- D024 HfPd3 (P6_3/mmc, #194), neutral Hf vacancy (V_Hf) (site 1 of 2), calculated in a cell of 32 atoms: r2SCAN meta-GGA DOS within ~0.4 eV of EF 0.401 states/eV per atom
- Ti3AgS3 (P6_3/mmc, #194): SevenNet-0 (machine-learned potential) volume 19.0 Å³ per atom
- wurtzite GaAs, (11-20) face, 10.0-Å-thick slab: HSE06@PBE electron affinity χ 3.65 eV [observed: GaAs (F-43m): electron affinity 4.07 eV (300 K)]
- TlGaS2 (P3m1, #156), freestanding sheet, N = 2 layers: HSE06@PBE calculated energy band gap 1.19 eV [observed: bulk TlGaS2 (monoclinic layered, C2/c): band gap 2.55 eV (10 K)]